[MACE-MPA-0 (machine-learned potential)] rhombohedral Cd3MgS2Se2 in R3m: Voigt–Reuss–Hill shear modulus = 14.08 GPa, E_VRH = 38.32 GPa, single-crystal elastic constant C11 = 69.97 GPa, single-crystal elastic constant C12 = 35.97 GPa, single-crystal elastic constant C13 = 30.95 GPa, single-crystal elastic constant C33 = 76.66 GPa
[PET-MAD-S 1.6 (machine-learned potential)] La4AsTe3 in R-3m: Voigt–Reuss–Hill shear modulus = 29.50 GPa, E_VRH = 75.59 GPa, single-crystal elastic constant C11 = 95.90 GPa, single-crystal elastic constant C12 = 31.96 GPa, single-crystal elastic constant C13 = 44.96 GPa, single-crystal elastic constant C33 = 82.21 GPa
[MACE-MPA-0 (machine-learned potential)] monoclinic Cr2F8MnZn in C2/m (remark: not the ground state): Voigt–Reuss–Hill shear modulus = 33.71 GPa, E_VRH = 89.07 GPa, polycrystalline Poisson's ratio ν (Hill average) = 0.321, vL (polycrystal) = 5.735 km/s, transverse sound velocity vt of the polycrystalline aggregate = 2.945 km/s, ΘD (elastic) = 413.5 K
[PET-OMat-S (machine-learned potential)] CdZn3S3Se in Cm: Voigt–Reuss–Hill shear modulus = 26.02 GPa, E_VRH = 68.27 GPa, polycrystalline Poisson's ratio ν (Hill average) = 0.312, vL (polycrystal) = 4.615 km/s, transverse sound velocity vt of the polycrystalline aggregate = 2.414 km/s, ΘD (elastic) = 284.8 K
[r2SCAN meta-GGA] monoclinic Ag3Bi2CuO6 in Pc: Voigt–Reuss–Hill shear modulus = 23.39 GPa, E_VRH = 64.95 GPa, highest zone-center phonon frequency of the computed cell = 595.2 1/cm, polycrystalline Poisson's ratio ν (Hill average) = 0.389, vL (polycrystal) = 3.898 km/s, transverse sound velocity vt of the polycrystalline aggregate = 1.665 km/s
[HSE06 hybrid DFT] Zr2SiGeO8 in I-4m2: Voigt–Reuss–Hill shear modulus = 98.59 GPa, E_VRH = 257.5 GPa, mixing enthalpy with respect to I41/amd ZrSiO4 and I41/amd ZrGeO4 = 5.678 meV/atom, polycrystalline Poisson's ratio ν (Hill average) = 0.306, vL (polycrystal) = 8.368 km/s, transverse sound velocity vt of the polycrystalline aggregate = 4.425 km/s
[SevenNet-0 (machine-learned potential)] rhombohedral AuBaO2 in R-3m (remark: doubtful: it relaxed to a cell whose proportions differ from the given one's by over 8%): Voigt–Reuss–Hill shear modulus = 7.28 GPa, E_VRH = 20.56 GPa, single-crystal elastic constant C11 = 43.04 GPa, single-crystal elastic constant C12 = 27.37 GPa, single-crystal elastic constant C13 = 31.32 GPa, single-crystal elastic constant C33 = 111.1 GPa
[PET-MAD-S 1.6 (machine-learned potential)] monoclinic Au4Pd3ScTi in Cm: Voigt–Reuss–Hill shear modulus = 45.23 GPa, E_VRH = 121.8 GPa, highest zone-center phonon frequency of the computed cell = 217.1 1/cm, mixing enthalpy with respect to C2/m Sc2Pd3Au4 and C2/m Ti2Pd3Au4 = 0.697 meV/atom, polycrystalline Poisson's ratio ν (Hill average) = 0.346, vL (polycrystal) = 3.783 km/s
[PET-OMat-S (machine-learned potential)] rhombohedral Fe3Mg2P in R-3m (remark: not the ground state): Voigt–Reuss–Hill shear modulus = 73.04 GPa, E_VRH = 175.2 GPa, single-crystal elastic constant C11 = 197.8 GPa, single-crystal elastic constant C12 = 43.11 GPa, single-crystal elastic constant C13 = 45.20 GPa, single-crystal elastic constant C33 = 213.1 GPa
[PET-OMat-S (machine-learned potential)] trigonal As2Cs2KNaRb2 in P3m1: Voigt–Reuss–Hill shear modulus = 5.04 GPa, E_VRH = 13.10 GPa, highest zone-center phonon frequency of the computed cell = 139.7 1/cm, mixing enthalpy with respect to P-6m2 Rb4KNaAs2 and P-6m2 Cs4KNaAs2 = 5.242 meV/atom, polycrystalline Poisson's ratio ν (Hill average) = 0.300, vL (polycrystal) = 2.354 km/s
[DFT (PBEsol)] monoclinic BiSb3Te6 in P2_1/m: Voigt–Reuss–Hill shear modulus = 7.23 GPa, E_VRH = 19.93 GPa, polycrystalline Poisson's ratio ν (Hill average) = 0.379, vL (polycrystal) = 2.350 km/s, transverse sound velocity vt of the polycrystalline aggregate = 1.039 km/s; vs experiment: BiSb3Te6 (alloy, R-3m): shear modulus 20 GPa (ultrasonic pulse-echo); Bi0.5Sb1.5Te3 (alloy, R-3m): Young's modulus 44 GPa (polycrystal, zone melted, normal to growth direction, PEM), Poisson's ratio 0.24 (polycrystal, zone melted, parallel to growth direction)
[PET-OMAD-S (machine-learned potential)] Cs2Cd2Br5Cl in I4/mmm: Voigt–Reuss–Hill shear modulus = 13.75 GPa, E_VRH = 35.75 GPa, highest zone-center phonon frequency of the computed cell = 216.5 1/cm, mixing enthalpy with respect to Pm-3m CsCdCl3 and Pm-3m CsCdBr3 = 2.877 meV/atom, polycrystalline Poisson's ratio ν (Hill average) = 0.300, vL (polycrystal) = 3.175 km/s
[MACE-MPA-0+D3(BJ) (machine-learned potential)] monoclinic Lu2OS3 in Cm: Voigt–Reuss–Hill shear modulus = 24.92 GPa, E_VRH = 66.86 GPa, mixing enthalpy with respect to C2/m LuO2 and C2/m LuS2 = 140.4 meV/atom, polycrystalline Poisson's ratio ν (Hill average) = 0.341, vL (polycrystal) = 3.979 km/s, transverse sound velocity vt of the polycrystalline aggregate = 1.954 km/s
[DFT (PBEsol)] orthorhombic Cu2GeS3 in Cmc2_1: Voigt–Reuss–Hill shear modulus = 36.47 GPa, E_VRH = 95.81 GPa, polycrystalline Poisson's ratio ν (Hill average) = 0.314, vL (polycrystal) = 5.419 km/s, transverse sound velocity vt of the polycrystalline aggregate = 2.824 km/s; vs experiment: Cu2GeS3 (high-temperature cubic, F-43m): longitudinal speed of sound 5.66 km/s (polycrystal, ultrasonic)
[PET-OMAD-S (machine-learned potential)] orthorhombic Cu2SeSnTe2 in Cmc2_1: Voigt–Reuss–Hill shear modulus = 16.76 GPa, E_VRH = 45.59 GPa, highest zone-center phonon frequency of the computed cell = 199.5 1/cm, polycrystalline Poisson's ratio ν (Hill average) = 0.360, vL (polycrystal) = 3.543 km/s, transverse sound velocity vt of the polycrystalline aggregate = 1.658 km/s
[DFT (PBEsol)] tetragonal HfO8Zr3 in I-42m: Voigt–Reuss–Hill shear modulus = 75.81 GPa, E_VRH = 201.3 GPa, mixing enthalpy with respect to P42/nmc HfO2 and P42/nmc ZrO2 = 0.652 meV/atom, polycrystalline Poisson's ratio ν (Hill average) = 0.328